GaAl$_{2}$PAs$_{2}$ [P3m1], neutral Ga vacancy defect, periodic cell with 24 atoms by PBE+D3(BJ) (remark: doubtful: the moment doesn't fit the electron count, so bands are partly filled on this k-mesh) => theoretical largest eigenvalue gap in the neighborhood of the Fermi level 1.036 eV, theoretical energy separation between the highest filled and lowest empty states 0.000 eV
ordered Mg$_{0.25}$Zn$_{0.75}$O [Cm] by DFT (PBEsol) => theoretical largest eigenvalue gap in the neighborhood of the Fermi level 1.250 eV, theoretical energy separation between the highest filled and lowest empty states 1.250 eV [measured: Mg0.25Zn0.75O (alloy, wurtzite, P63mc): band gap 3.8 eV (film, 300 K, optical absorption)]
NaGaS2 [I-42d], Li substituting for Na, 1 in 8 by HSE06@PBE => theoretical largest eigenvalue gap in the neighborhood of the Fermi level 3.672 eV, theoretical energy separation between the highest filled and lowest empty states 3.672 eV
Na2Cd3S4 [P-43m] by PBE+D3 => theoretical largest eigenvalue gap in the neighborhood of the Fermi level 1.463 eV, theoretical energy separation between the highest filled and lowest empty states 1.463 eV
ordered CdSe$_{0.25}$Te$_{0.75}$ [P3m1] by DFT (r2SCAN) => theoretical largest eigenvalue gap in the neighborhood of the Fermi level 0.754 eV, theoretical energy separation between the highest filled and lowest empty states 0.754 eV
AlTaO$_{4}$ [C2/m], O-site N (site 1 of 4), 1-in-24 replacement by DFT (PBEsol) => theoretical largest eigenvalue gap in the neighborhood of the Fermi level 2.870 eV, theoretical energy separation between the highest filled and lowest empty states 0.834 eV
YSc$_{6}$AlN$_{8}$ [C2/m], neutral N vacancy defect (next to 5 Sc and 1 Y), periodic cell with 32 atoms by LAK => theoretical largest eigenvalue gap in the neighborhood of the Fermi level 0.590 eV, theoretical energy separation between the highest filled and lowest empty states 0.000 eV
tetragonal HfO$_{2}$, -3% biaxial strain in the (001) plane by HSE06@PBE => theoretical largest eigenvalue gap in the neighborhood of the Fermi level 6.323 eV, theoretical energy separation between the highest filled and lowest empty states 6.323 eV [measured: unstrained HfO2 (phase not stated): band gap 5.78 eV]
ScAl2Ga3As6 [P31m] by DFT (PBEsol) => theoretical largest eigenvalue gap in the neighborhood of the Fermi level 0.796 eV, theoretical energy separation between the highest filled and lowest empty states 0.796 eV
BN, Si substituting for B in a sheet, 1 in 16 by DFT (PBE) => theoretical largest eigenvalue gap in the neighborhood of the Fermi level 1.665 eV, theoretical energy separation between the highest filled and lowest empty states 1.549 eV
ordered W$_{0.5}$Mo$_{0.5}$Te$_{2}$, neutral Mo-on-W antisite defect in a sheet, in-plane strain ε$_{xx}$ = ε$_{yy}$ = +0.8%, 36 atoms per cell by hybrid DFT (HSE06) => theoretical largest eigenvalue gap in the neighborhood of the Fermi level 1.482 eV, theoretical energy separation between the highest filled and lowest empty states 1.482 eV
AlGa3P4 [P-43m], Sn substituting for Ga, 1 in 12 by DFT (PBE) => theoretical largest eigenvalue gap in the neighborhood of the Fermi level 1.442 eV, theoretical energy separation between the highest filled and lowest empty states 0.000 eV
vacancy-ordered double perovskite Rb2SnBr6 [Fm-3m], Te substituting for Br, 4.17% Te by HSE03 (remark: doubtful) => theoretical largest eigenvalue gap in the neighborhood of the Fermi level 0.801 eV
TiO2 [P3121] by HSEsol => theoretical largest eigenvalue gap in the neighborhood of the Fermi level 5.024 eV, theoretical energy separation between the highest filled and lowest empty states 5.024 eV [measured: TiO2 (anatase, I41/amd): band gap 3.2 eV]
InGa$_{3}$Al$_{2}$N$_{6}$ [Cm], N-site P (site 1 of 6), 1-in-12 replacement by HSE06@PBE => theoretical largest eigenvalue gap in the neighborhood of the Fermi level 1.973 eV, theoretical energy separation between the highest filled and lowest empty states 1.973 eV
B-type Sc$_{2}$O$_{3}$ [C2/m], neutral Sc vacancy defect (site 3 of 3), periodic cell with 45 atoms by DFT (PBEsol) (remark: doubtful: the moment doesn't fit the electron count, so bands are partly filled on this k-mesh) => theoretical largest eigenvalue gap in the neighborhood of the Fermi level 3.197 eV, theoretical energy separation between the highest filled and lowest empty states 0.000 eV [measured: undoped Sc2O3 (Ia-3): band gap 6.0 eV (approximate)]
ordered Ge$_{0.25}$Si$_{0.75}$ [P2/m], neutral interstitial Si, periodic cell with 32 atoms by PBE0 => theoretical largest eigenvalue gap in the neighborhood of the Fermi level 1.126 eV, theoretical energy separation between the highest filled and lowest empty states 1.126 eV
Zn$_{2}$SiO$_{4}$-II, neutral O vacancy defect, periodic cell with 28 atoms by DFT (PBEsol) => theoretical largest eigenvalue gap in the neighborhood of the Fermi level 2.795 eV, theoretical energy separation between the highest filled and lowest empty states 2.795 eV [measured: undoped Zn2SiO4 (willemite, R-3): band gap 5.4 eV]
Mg2Cd2Se3Te [Pmm2], neutral O interstitial, 32-atom cell by HSE06@PBE => theoretical largest eigenvalue gap in the neighborhood of the Fermi level 1.915 eV, theoretical energy separation between the highest filled and lowest empty states 1.915 eV
natrotantite (Na$_{2}$Ta$_{4}$O$_{11}$) by HSE03 => theoretical largest eigenvalue gap in the neighborhood of the Fermi level 4.703 eV, theoretical energy separation between the highest filled and lowest empty states 4.703 eV [measured: band gap 4.1 eV (powder, UV-vis diffuse reflectance)]
B$_{6}$P [R$\bar{3}$m], P-site S, 1-in-4 replacement by DFT (PBE) => theoretical largest eigenvalue gap in the neighborhood of the Fermi level 1.176 eV, theoretical energy separation between the highest filled and lowest empty states 0.022 eV [measured: undoped B6P (rhombohedral, R-3m): band gap 3.4 eV (298 K, indirect)]
GaAl$_{2}$N$_{3}$ [Cm], neutral interstitial Cu, periodic cell with 24 atoms by PBEsol+D3 => theoretical largest eigenvalue gap in the neighborhood of the Fermi level 2.652 eV, theoretical energy separation between the highest filled and lowest empty states 0.000 eV [measured: GaAl2N3 (alloy, P63mc): band gap 4.87 eV (film, optical transmittance and reflectance)]
Al3AsSb2 [P3m1], Si substituting for Sb (site 1 of 4), 1 in 12 by PBE0 (remark: doubtful: differences from other cells or methods may come from unequal k-meshes, smearings or other settings) => theoretical largest eigenvalue gap in the neighborhood of the Fermi level 0.919 eV
In$_{4}$AlGaN$_{6}$ [Cm], neutral In vacancy defect (site 1 of 4), periodic cell with 36 atoms by hybrid DFT (HSE06) => theoretical largest eigenvalue gap in the neighborhood of the Fermi level 0.595 eV, theoretical energy separation between the highest filled and lowest empty states 0.595 eV, net magnetic moment of the simulation cell (spin only) 3 μ_B, maximum local spin moment 0.617 μ_B
In$_{5}$AlN$_{6}$ [P3m1], neutral Al-on-In antisite defect (site 5 of 5), periodic cell with 36 atoms by hybrid DFT (HSE06) => theoretical largest eigenvalue gap in the neighborhood of the Fermi level 1.084 eV, theoretical energy separation between the highest filled and lowest empty states 1.084 eV
TiSi2O6 [C2], V substituting for Ti, 1 in 4 by PBEsol0 (remark: doubtful) => theoretical largest eigenvalue gap in the neighborhood of the Fermi level 3.625 eV
ordered Ge$_{0.9}$Si$_{0.1}$ [Cm], neutral Si-on-Ge antisite defect (site 2 of 9), periodic cell with 30 atoms by hybrid DFT (HSE06) => theoretical largest eigenvalue gap in the neighborhood of the Fermi level 1.046 eV, theoretical energy separation between the highest filled and lowest empty states 1.046 eV
LaTaO$_{4}$ [Cmc2$_{1}$], neutral interstitial H, periodic cell with 24 atoms by DFT (LDA) => theoretical largest eigenvalue gap in the neighborhood of the Fermi level 3.375 eV, theoretical energy separation between the highest filled and lowest empty states 0.000 eV
CaCl$_{2}$ [Fm$\bar{3}$m], neutral Ca vacancy defect, periodic cell with 24 atoms by BLYP => theoretical largest eigenvalue gap in the neighborhood of the Fermi level 4.827 eV, theoretical energy separation between the highest filled and lowest empty states 0.000 eV [measured: undoped CaCl2 (Pnnm): band gap 10.5 eV (single crystal, XPS and quantum yield)]
Si$_{3}$H, Si-site Sb (site 2 of 3) in a sheet, 1-in-24 replacement by hybrid DFT (HSE06) => theoretical largest eigenvalue gap in the neighborhood of the Fermi level 1.066 eV, theoretical energy separation between the highest filled and lowest empty states 0.000 eV
ordered Cd$_{0.5}$Zn$_{0.5}$In$_{2}$O$_{4}$ [I$\bar{4}$m2] by PBE0 => theoretical largest eigenvalue gap in the neighborhood of the Fermi level 3.471 eV, theoretical energy separation between the highest filled and lowest empty states 3.471 eV
ordered LiTa$_{0.5}$Nb$_{0.5}$O$_{3}$ [R3] by hybrid DFT (HSE06) => theoretical largest eigenvalue gap in the neighborhood of the Fermi level 4.995 eV, theoretical energy separation between the highest filled and lowest empty states 4.995 eV